Calculated properties

| Compound | Symmetry | Case | Functional | Remark | Result | observed |
|---|---|---|---|---|---|---|
| Hf6NiSb2 | P-62m, hexagonal | - | GGA-PBE | - | electronic density of states near the Fermi level (within about 0.2 eV) 0.566 states/eV per atom | - |
| MoSeTe | R3m, rhombohedral | - | PBE+D3(BJ) | - | hole eff. mass (directional harmonic avg.) 1.062 m₀; isotropic shear modulus μ (Hill approximation) 39.37 GPa; VRH-averaged elastic modulus E 94.61 GPa; elastic constant C11 159.2 GPa; elastic constant C12 36.08 GPa | - |
| ordered W0.5Mo0.5Ge0.5Si1.5 | Pm, monoclinic | - | PET-MAD-S 1.6 (machine-learned potential) | - | formation enthalpy -0.27 eV per atom | - |
| hafnium diselenide (HfSe2) | - | two-dimensional crystal, -1% biaxial strain in its plane | BLYP | - | IP 6.15 eV | - |
| SbTeI | P21/c | - | HSE06@PBE | - | theoretical electronic band gap 1.40 eV | SbTeI (phase not stated): optical gap = 1.25 eV (along c, light polarised E parallel to c) |
| Ge3Si | C2/m | +1% uniaxial strain along [001] | GFN1-xTB (tight binding) | - | mean atomic volume 23.8 Å3/atom | - |
| Li2FeCrF7 | Imm2, orthorhombic | - | PBE+U | - | largest atomic spin magnetic moment 3.780 μ_B | - |
| ordered Mg0.5Zn0.5SnO3 | R3, rhombohedral | - | MACE-MPA-0 (machine-learned potential) | - | formation enthalpy -1.96 eV per atom | - |
| KPb2Br5 | I4/mcm, tetragonal | - | PET-OMat-S (machine-learned potential) | - | mean atomic volume 33.9 Å3/atom | - |
| BiSb3Se4Te2 | - | sheet, +0.8% biaxial strain in its plane | r²SCAN+rVV10 | - | conduction band minimum below the vacuum level 4.87 eV | - |
| Nb3MoO6 | R3, rhombohedral | - | GGA-PBEsol | - | mean atomic volume 11.1 Å3/atom | - |
| Ca3VN3 | Cmcm | - | GGA-PBEsol | - | a-axis length 8.427 Å; length of lattice vector b 10.26 Å; lattice constant c 5.018 Å; density ρ 3.264 g cm⁻³; mean distance to the closest neighbouring atom 2.066 Å | a = 8.536, b = 10.377, c = 5.064 Å (diffraction, on the paper's own axes) |
| BaCa2F6 | P-3m1, trigonal | P3m1 order with 17% unlike pairs | PET-MAD-S 1.6+D3(BJ) (machine-learned potential) | - | mean atomic volume 15.4 Å3/atom | - |
| Zr2CN | P4/mmm, tetragonal | - | GGA-PBEsol | - | elastic constant C13 108.4 GPa; elastic constant C33 545.0 GPa; elastic constant C44 165.8 GPa; Poisson's ratio νH in the Hill approximation 0.207; longitudinal wave speed cL in a polycrystal 8.419 km/s; polycrystalline transverse sound velocity 5.115 km/s | - |
| Cd3MgZn2O6 | P31m, trigonal | +1% uniaxial strain along [11-20] | GGA-PBEsol | without LO-TO splitting | highest phonon wavenumber at q = 0 (without LO–TO splitting) 539 cm⁻¹ | - |
| ordered Zr0.25Ti0.75Si0.75Ge0.25 | Pm, monoclinic | - | GGA-PBE | doubtful: it includes the strain energy of another functional's geometry | formation enthalpy -0.74 eV per atom | - |